{"formula": "epsilon-FeSi", "sg": "P213", "experiment": "Debye temperature = 680 K (single crystal, from elastic constants, from measured low-temperature elastic constants)", "xc": "LAK", "Voigt-Reuss-Hill Poisson ratio ν_VRH": 0.218, "polycrystalline P-wave velocity [km s⁻¹]": 8.559, "aggregate shear-wave velocity VS [km s⁻¹]": 5.142, "Debye characteristic temperature from elastic data [K]": 763.5}
{"formula": "Pb₂ZrO₆", "sg": "No. 21", "xc": "PBE", "ΔHf [eV atom⁻¹]": -1.4}
{"formula": "AlTlSb₂", "sg": "No. 115", "xc": "PET-OMAD-S (machine-learned potential)", "ΔHf [eV atom⁻¹]": 0.0}
{"formula": "Ge₃Si₃N₈", "sg": "No. 5", "case": "uniaxial strain ∥ [100]: +0.5%", "xc": "PBEsol+D3(BJ)", "remark": "doubtful", "hole eff. mass (directional harmonic avg.) [m0]": 1.401}
{"formula": "delta-WN", "experiment": "volume = 10.23 Å³/atom (diffraction)", "xc": "RPBE", "mean atomic volume [Å³/atom]": 10}
{"formula": "In₂ScBN₄", "sg": "No. 156", "xc": "PBEsol", "mean atomic volume [Å³/atom]": 13}
{"formula": "cinnabar-type HgTe", "experiment": "HgTe (F-43m): formation enthalpy = -7.6 kcal/mol (298 K)", "xc": "PET-OMAD-S (machine-learned potential)", "ΔHf [eV atom⁻¹]": -0.1}
{"formula": "GeSiC2", "sg": "R3m", "xc": "PBE", "mean atomic volume [Å³/atom]": 12}
{"formula": "NiW", "sg": "P4/mmm", "xc": "PBEsol", "ΔHf [eV atom⁻¹]": 0.0}
{"formula": "CuAu-type InGaAs₂", "case": "ε_biax = -1% in the (001) plane", "xc": "PBEsol", "elastic strain energy [meV/atom]": 1.484, "mean biaxial stress (tension positive) [GPa]": -0.919}
{"formula": "ZnGeN₂", "sg": "No. 33", "case": "same cell size and shape as ZnSiN₂", "experiment": "unstrained ZnGeN2 (Pna21): band gap = 3.2 eV (powder, diffuse reflectance at room temperature)", "xc": "rev-vdW-DF2", "computed Eg^dir [eV]": 2.270}
{"formula": "Ni₃Pd", "sg": "No. 47", "xc": "PBEsol", "a-axis lattice constant [Å]": 2.578, "lattice parameter b [Å]": 3.486, "c [Å]": 5.146, "density ρ [g/cm^3]": 10.15, "mean nearest-neighbour (NN) spacing [Å]": 2.456}
{"formula": "α-Ga₂O₃", "sg": "No. 167", "case": "same cell size and shape as V₂O₃", "experiment": "unstrained Ga2O3 (α, corundum, R-3c): band gap = 5.1 eV", "xc": "LDA", "computed band-gap energy [eV]": 3.0}
{"formula": "WZrC₂", "sg": "No. 187", "xc": "r2SCAN", "remark": "without LO-TO splitting", "top zone-centre optical mode [cm-1]": 689}
{"formula": "Pt₅B", "sg": "No. 139", "xc": "PET-OMat-S (machine-learned potential)", "mean atomic volume [Å³/atom]": 15}
{"formula": "NbW₂MoC₄", "sg": "No. 25", "case": "at a pressure of 5 GPa", "xc": "r2SCAN", "mean atomic volume [Å³/atom]": 11}
{"formula": "InAlSiGeO₇", "sg": "No. 1", "xc": "B3LYP", "computed Eg^dir [eV]": 4.948}
{"formula": "Nb₂CSi", "sg": "No. 59", "xc": "PBE", "ΔHf [eV atom⁻¹]": -0.4}
{"formula": "BiMnSbTe₄", "case": "atomically thin sheet", "xc": "PBEsol", "hole eff. mass (directional harmonic avg.) [m0]": 0.304, "largest atomic spin magnetic moment [μ_B]": 4.024}
{"formula": "CuPt-ordered In₂AsSb", "xc": "PBE", "electronic density of states at the Fermi level N(EF) [states/eV per atom]": 0.023}
{"formula": "AlIn₃O₆", "sg": "No. 146", "xc": "SevenNet-0 (machine-learned potential)", "mean atomic volume [Å³/atom]": 12}
{"formula": "GaP", "case": "atomically thin sheet", "xc": "PBE+D3(BJ)", "computed Eg^dir [eV]": 2.049}
{"formula": "PbSi₅Ge₆", "sg": "No. 5", "xc": "PET-OMAD-S (machine-learned potential)", "B0 [GPa]": 68}
{"formula": "pyrochlore Ta₂Cd₂O₇", "xc": "MACE-MPA-0 (machine-learned potential)", "polycrystalline P-wave velocity [km s⁻¹]": 5.896, "aggregate shear-wave velocity VS [km s⁻¹]": 3.253, "Debye characteristic temperature from elastic data [K]": 455.9}
{"formula": "Ti₅HfN₆", "sg": "No. 12", "case": "uniaxial strain ∥ [100]: +0.8%", "xc": "AM05", "D(E) averaged from about 0.4 eV below to about 0.4 eV above EF [states/eV per atom]": 0.394}
{"formula": "ZnGeCl₆", "case": "atomically thin sheet", "xc": "PET-MAD-S 1.6 (machine-learned potential)", "ΔHf [eV atom⁻¹]": -1.1}
{"formula": "GeSi₂O₆", "sg": "No. 21", "xc": "r2SCAN+rVV10", "computed band-gap energy [eV]": 5.4}
{"formula": "AlGaAsSb", "sg": "No. 160", "case": "same cell size and shape as GaAlPSb", "xc": "HSE06@PBE", "computed Eg^dir [eV]": 1.135}
{"formula": "zinc-blende ZnTe", "case": "+2.25% biaxial strain parallel to (001), zero out-of-plane strain", "experiment": "unstrained ZnTe (cubic, F-43m): static permittivity = 10.4 (300 K)", "xc": "PBEsol", "remark": "doubtful", "static k value": 12}
{"formula": "Mg₂SSe", "sg": "No. 166", "case": "ε_biax = +2.4% in the (11-20) plane", "xc": "mBJ", "computed band-gap energy [eV]": 2.7}
{"formula": "AlScN₂", "sg": "No. 123", "case": "ε_biax = -0.8% in the (110) plane", "xc": "LDA", "softest optical mode frequency at q = 0 (negative if unstable) [cm-1]": 193.3}
{"formula": "TiMg", "sg": "No. 166", "xc": "r2SCAN", "mean atomic volume [Å³/atom]": 19}